Simulation summary

Calculations on Zr7N8 [Fm-3m] with DFT-r2SCAN yield a shear modulus G of 162 GPa and a Young's modulus E of 396 GPa. Calculations on LiLaMg2 [P42/mmc, no. 131] with DFT-r2SCAN yield a λ⟨ω²⟩ of 71 meV² and a logarithmic average phonon frequency ω_log in r2SCAN of 11.6 meV. Calculations on a (411)-oriented HgTe3 surface [Im-3m, no. 229] with r2SCAN+rVV10 yield an ionization potential of 4.88 eV. With DFT-r2SCAN, we obtain for Be3AlTi4N7 [P3m1, no. 156] a compression modulus of 256 GPa. With DFT-PBEsol, we obtain for the (0001) surface of Ti5RhSb3 [P63/mcm] a surface energy γ of 1.44 J m-2. With DFT-r2SCAN, we obtain for a (100)-oriented ScSbO4 surface [I41md, no. 109] a surface energy γ of 1.11 J m-2. With DFT-r2SCAN, we obtain for YBiAl2O6 [R3, no. 146] a shear modulus G of 107 GPa and a Young's modulus E of 265 GPa. With r2SCAN+rVV10, we obtain for rhombohedral PZO [R3m, no. 160] a shear modulus G of 59.5 GPa and a Young's modulus E of 156 GPa. With r2SCAN+rVV10, we obtain for AlSb [P63mc] a V/N of 29.2 Å³/atom. Experiment gives AlSb (F-43m) a volume of 28.86 Å³/atom (diffraction). With DFT-r2SCAN, we obtain for CdIn2GeN4 [Pnma, no. 62] a calculated E_gap of 0.66 eV. With r2SCAN+U, we obtain for NiGa2O4 (nickel gallate) [Imma, no. 74] a calculated lowest direct bandgap of 2.05 eV and a calculated electronic band gap Eg with SOC included of 2.05 eV. Measurements on NiGa2O4 (alloy, Fd-3m) find a band gap of 3.8 eV (film, spectroscopic ellipsometry). Calculations on HfTa2Sb [P42/mmc, no. 131] with r2SCAN+rVV10 yield a compression modulus of 171 GPa.